First-principles data

Q: What does PBE give for the (001) monoclinic Ag$_{2}$Al$_{3}$ surface in C2/m (15.0 Å film)?
A: The mean nearest-neighbour distance is 2.693 angstrom, the film thickness measured between the outermost atomic centers is 13.28 angstrom and the shortest interatomic distance d$_{min}$ is 2.675 angstrom.

Measurements on HfN (Fm-3m) find a formation enthalpy of -369.4 kJ/mol (NaCl type).
Task: estimate the revPBE result for rock-salt HfN in Fm-3m (remark: doubtful: it includes the strain energy of another functional's geometry).
Answer: formation enthalpy -1.56 eV atom⁻¹

Q: What does PBEsol give for Zn5S2Se2Te in Imm2?
A: The G$_{H}$ is 29.40 GPa, the Hill-averaged Young's modulus is 77.04 GPa, the Hill-averaged Poisson ratio is 0.310, the polycrystalline longitudinal sound velocity is 4.583 km/s and the polycrystalline shear wave velocity is 2.405 km/s.

Q: What does PBE give for Sn-site Ga in rock-salt tin(II) telluride (1 in 16)?
A: The calculated occupied-unoccupied gap is 0.000 eV.

Task: estimate the HSE06 result for a neutral missing Al atom in triclinic MnAlO$_{3}$ in P$\bar{1}$ (30-atom cell) (remark: doubtful).
Answer: calculated largest eigenvalue gap in the neighborhood of the Fermi level 2.035 eV

Q: What does SevenNet-l3i5 (machine-learned potential) give for the (001) surface of rutile-type PdF2 in P42/mnm (8.7 Å film)?
A: The surface energy is 0.49 J m⁻².

Task: estimate the PBEsol result for the (110) thortveitite-type scandium disilicate surface (10.2 Å film).
Answer: CBM depth below vacuum 3.03 eV

Q: What does PET-OMAD-S (machine-learned potential) give for the (11$\bar{2}$0) rhombohedral TiHfCN surface in R3m (4.7 Å film)?
A: The surface energy is 3.52 J m⁻².

Task: estimate the r2SCAN result for orthorhombic In$_{5}$AlAs$_{4}$P$_{2}$ in Pmm2.
Answer: calculated largest eigenvalue gap in the neighborhood of the Fermi level 0.678 eV and calculated occupied-unoccupied gap 0.678 eV

Q: What does PET-OMat-S (machine-learned potential) give for rhombohedral Al$_{3}$GaH$_{12}$ in R$\bar{3}$m?
A: The G$_{H}$ is 30.34 GPa, the Hill-averaged Young's modulus is 68.73 GPa, the highest Gamma-point phonon wavenumber of the calculated cell is 1882 cm-1 and the mixing energy relative to AlH$_{3}$ and GaH$_{3}$ in the Fd$\bar{3}$m structure is 10.84 meV atom⁻¹.

Task: estimate the PBEsol result for rhombohedral ScInO$_{3}$ in R3c.
Answer: low-frequency dielectric constant 16.2

Q: What does PBE give for the (110) orthorhombic Cs$_{2}$Pt$_{3}$S$_{2}$Se$_{2}$ surface in Fmm2 (11.2 Å film)?
A: The work function is 3.89 eV.

Q: What does PBE give for the (11$\bar{2}$0) trigonal BeZnO$_{2}$ surface in P3m1 (8.9 Å film)?
A: The surface energy is 0.44 J m⁻².

Q: What does PBE give for tetragonal SrGa$_{4}$ in I4/mmm?
A: The density of states N(E) averaged over approximately E$_{F}$ ± 0.4 eV is 0.270 states/eV per atom.

Task: estimate the LDA result for monoclinic AgCu$_{2}$Sn in P2$_{1}$/m.
Answer: calculated band gap E$_{g}$ 0.00 eV

Q: What does rev-vdW-DF2 give for a 2D sheet of monoclinic AuTlI$_{4}$ in P2$_{1}$/c (1 layer)?
A: The cleaving energy is 0.21 J m⁻².

Task: estimate the PBE+D3(BJ) result for monoclinic In$_{2}$SeS in C2/m.
Answer: formation enthalpy -0.54 eV atom⁻¹

Task: estimate the PET-MAD-S 1.6 (machine-learned potential) result for a neutral missing Si atom (site 2 of 5) in monoclinic Co$_{3}$Ni$_{2}$Si$_{10}$ in C2/m (45-atom cell, from the pure elements).
Answer: formation enthalpy 2.04 eV

Task: estimate the PBE0@PBE result for the (11$\bar{2}$0) trigonal Cs$_{2}$PtC$_{2}$ surface in P$\bar{3}$m1 (8.6 Å film).
Answer: calculated band gap E$_{g}$ 2.07 eV

When bulk Al2O3 (R-3c) is measured, the band gap is 9.0 eV.
Q: What does PBE give for the (100) surface of θ-Al2O3 in C2/m (17.4 Å film)?
A: The calculated smallest valence-to-conduction band gap at the same k-point is 4.414 eV.

Q: What does LDA give for a 2D sheet of 1T-PtSSe (3 layers) (remark: doubtful)?
A: The density of states N(E) averaged over approximately E$_{F}$ ± 0.2 eV is 0.171 states/eV per atom.

Task: estimate the PBE+D3(BJ) result for a sheet of WSSe in Cm (2 layers).
Answer: mean nearest-neighbour distance 2.451 angstrom, thickness between the outermost atoms 9.619 angstrom and mean layer spacing 6.221 angstrom

Q: What does PBE+D3 give for rhombohedral Li$_{7}$AgAuN$_{3}$ in R3m?
A: The electron effective mass m* is 0.21 mₑ.

Task: estimate the PBEsol result for Si-site Co (site 7 of 7) in rhombohedral GeSi$_{7}$ in R3m (1 in 28).
Answer: ΔE$_{sub}$ 1.48 eV

Q: What does PBEsol give for triclinic AlGa$_{7}$C$_{2}$O$_{8}$ in P1 (remark: doubtful)?
A: The directional harmonic mean hole mass ⟨1/m$_{h}$*⟩⁻¹ is 0.986 mₑ.

Q: What does PBE give for the (100) surface of Sc4InN5 in C2/m (18.4 Å film) (remark: doubtful: it includes the strain energy of another functional's geometry)?
A: The surface energy is 3.28 J m⁻².

Q: What does r²SCAN+D3(BJ) give for S substituting for I in AgO4I in I-42m (1 in 4) (remark: doubtful)?
A: The total spin moment per cell is 0.999 Bohr magnetons and the largest local magnetic moment (spin contribution) is 0.147 Bohr magnetons.

Q: What does PBE give for the (0001) hexagonal Pt$_{2}$Si$_{3}$ surface in P6$_{3}$/mmc (12.1 Å film)?
A: The surface energy is 1.10 J m⁻².

Task: estimate the LDA result for orthorhombic Pt$_{4}$Ag$_{4}$MgPb$_{3}$ in Pmm2 (remark: doubtful: the cell and its end members may not have kept one structure).
Answer: mixing energy relative to PtAgPb and PtAgMg in the Imma structure -5.551 meV atom⁻¹

Task: estimate the PET-OMat-S (machine-learned potential) result for the (001) MnP-type nickel monosilicide surface in Pnma (8.4 Å film).
Answer: surface energy 1.81 J m⁻²

Q: What does r2SCAN give for a neutral O vacancy (site 3 of 4) in LaYHf2O7 in Imma (44-atom cell, from the pure elements) (remark: doubtful: it includes the strain energy of another functional's geometry)?
A: The formation enthalpy is 6.32 eV.

As measured, CoFe (Pm-3m) has a volume of 11.66 Å³/atom (diffraction).
Q: What does PBEsol give for alpha′-CoFe?
A: The atomic volume is 11.0 A^3/atom.